Computed values

We ran r2SCAN+U on CaFeGeSb2(PO4)6 (R3) and found that its cell volume per atom is 13 Å³ per atom.
We ran r²SCAN on a (001)-oriented Ni3Pd surface (C2/m) (slab: large) and found that its meta-GGA (r2SCAN) adsorption energy for *O is 0.37 eV.
When a (10-11)-oriented ε-Fe2N-type vanadium hemicarbide surface is calculated with r²SCAN, the surface energy γ is 3.1 J/m^2.
When NaAc3CdO6 (R3m) is calculated with r²SCAN, the calculated VBM–CBM gap is 1.9 eV.
We ran r2SCAN+rVV10 on CsHf16Si16Sb9Te7 (Cm) and found that its cell volume per atom is 24 Å³ per atom.
We ran r2SCAN+rVV10 on La3BiS3 (P213) and found that its calculated VBM–CBM gap is 1.1 eV.
We ran r2SCAN+rVV10 on Cu2MoTe4 (I-42m) and found that its K_0 is 27 GPa.
When RhSn4 (I41/acd) is calculated with r²SCAN, the calculated VBM–CBM gap is 0.0 eV.
When LiRhAl2 (Fm-3m) is calculated with DFT-LDA, the cell volume per atom is 13 Å³ per atom. As measured, LiRhAl2 (Fm-3m) has a volume of 13.35 Å³/atom (diffraction).
When the (102) surface of Pb7PtTi16O40 (Amm2) is calculated with r²SCAN, the surface energy γ is 0.7 J/m^2.
When CsSc8Al2N3Te2 (P4/mmm) is calculated with r²SCAN, the formation energy is -1.4 eV per atom.
We ran r2SCAN+U on Mo5O12 (R-3c) and found that its formation energy is -2.0 eV per atom.
We ran r²SCAN on tetrarooseveltite (bismuth orthoarsenate) and found that its formation energy is -1.4 eV per atom. Measurements on BiAsO4 (phase not stated) find a formation enthalpy of -795.21 kJ/mol (298.15 K).
When a single copper impurity atom in ScTi5N4 (C2/m) is calculated with r²SCAN, the enthalpy of dissolution per Cu atom is 2.20 eV, the Cu solution enthalpy at saturation is 2.27 eV, the change in supercell volume due to one Cu atom is -1.0 Å3 and the ΔH_sol(saturation) − ΔH_sol(elemental reference) is 0.07 eV.
We ran r²SCAN on Zr11N12 (R-3m) and found that its formation energy is -1.7 eV per atom.
When BaPtSb (P-6m2) is calculated with r²SCAN, the formation energy is -1.1 eV per atom.
We ran r2SCAN+D3 on Hf2Te (P4/nmm) and found that its formation energy is -0.6 eV per atom.
When the (10-13) surface of Hf3B4N (P63/mmc) is calculated with r²SCAN, the surface energy γ is 3.0 J/m^2.
When NbReO6 (P21/m) is calculated with DD-r2SCANH with spin-orbit coupling, the calculated VBM–CBM gap is 2.5 eV.
We ran r²SCAN on a (01-12)-oriented ScFeOs2Al2 surface (P-3m1) and found that its surface energy γ is 2.0 J/m^2.
We ran r2SCAN+rVV10 on Cs7SbTe2 (P2/m) and found that its K_0 is 12 GPa.
When LuBiS3 (P213) is calculated with HSE, the calculated VBM–CBM gap is 2.7 eV.
We ran r²SCAN on a (110)-oriented Cu5Mo4O12 surface (C2/m) and found that its WF is 5.2 eV.
When the (100) surface plane of sodium calcium orthosilicate (Na2CaSiO4) (P213) is calculated with r²SCAN (remark: perhaps lowered by a distortion), the surface energy γ is 0.7 J/m^2.